Task: estimate the rigid-ion Morse (force field) result for α-cristobalite SiO2 (space group P41212).
Answer: energy relative to the C2 structure -148.2 meV/atom

Q: What does vdW-DF-cx give for Pd$_{4}$Au$_{3}$Ag$_{2}$In$_{3}$ (space group P$\bar{3}$m1)?
A: The density of states within about 0.4 eV of the Fermi level is 0.336 states/eV per atom.

Task: estimate the HSE06@PBE result for InGaO$_{3}$ (space group Cm) (uniaxial strain ε = -1.6% along [001]).
Answer: calculated band gap 2.8 eV
Experiment gives unstrained InGaO3 (β-Ga2O3 type, C2/m) a band gap of 3.3 eV (approximate).

Q: What does DFT (r2SCAN) give for Sn$_{3}$Si$_{2}$GeO$_{12}$ (space group P2) (at 2.5 GPa)?
A: The volume is 13 Å³ per atom.

Q: What does MACE-MPA-0 (machine-learned potential) give for Na$_{2}$NbBiO$_{6}$ (space group R$\bar{3}$) (remark: without LO-TO splitting)?
A: The highest zone-center phonon frequency is 761 cm⁻¹.

Q: What does DFT-PBE give for BiSbTe$_{4}$ (space group P$\bar{6}$m2) (remark: doubtful: it includes the strain energy of another functional's geometry)?
A: The formation energy is 0.1 eV per atom.

Q: What does PET-OMat-S (machine-learned potential) give for Cd$_{3}$S$_{2}$Se (space group P$\bar{3}$m1)?
A: The volume is 22 Å³ per atom.

Q: What does DFT-PBEsol give for YInN$_{2}$ (space group P4/mmm)?
A: The shear modulus (Hill average) is 107.8 GPa, the Young's modulus (Hill average) is 265.9 GPa, the elastic constant C11 is 320.9 GPa, the elastic constant C12 is 79.53 GPa, the elastic constant C13 is 98.65 GPa and the elastic constant C33 is 300.7 GPa.

Task: estimate the Stillinger-Weber (force field) result for Zn3SeTe2 (space group Imm2).
Answer: volume 26 Å³ per atom

Task: estimate the DFT (LDA) result for HfGeO$_{4}$ (space group Cmmm).
Answer: volume 11 Å³ per atom
In the lab, HfGeO4 (I41/a) shows a volume of 10.34 Å³/atom (diffraction).

Q: What does PBE0@PBE give for MgCdTe2 (space group P-4m2)?
A: The calculated smallest direct gap is 2.944 eV.

Task: estimate the DFT (r2SCAN) result for ZrTa$_{2}$C$_{2}$Si (space group P$\bar{3}$m1) (remark: doubtful: it includes the strain energy of another functional's geometry).
Answer: formation energy -0.6 eV per atom

Q: What does DFT (r2SCAN) give for Nb$_{2}$WCrN$_{2}$ (space group P4mm)?
A: The density of states within about 0.2 eV of the Fermi level is 0.312 states/eV per atom.

Task: estimate the PBE+D3(BJ) result for HfMoS$_{4}$ (space group P$\bar{6}$m2).
Answer: shear modulus (Hill average) 26.09 GPa, Young's modulus (Hill average) 67.06 GPa, elastic constant C11 170.3 GPa, elastic constant C12 67.55 GPa, elastic constant C13 8.74 GPa and elastic constant C33 54.68 GPa

Task: estimate the AM05 result for ordered Ti$_{0.5}$Hf$_{0.5}$C (space group P4/mmm).
Answer: density of states within about 0.2 eV of the Fermi level 0.152 states/eV per atom and mean Fermi velocity 5.110 10⁵ m/s

Task: estimate the SevenNet-0 (machine-learned potential) result for ordered YIn$_{0.5}$Ga$_{0.5}$O$_{3}$ (space group P$\bar{6}$m2) (under biaxial strain of -1% in the (10$\bar{1}$0) plane).
Answer: volume 14 Å³ per atom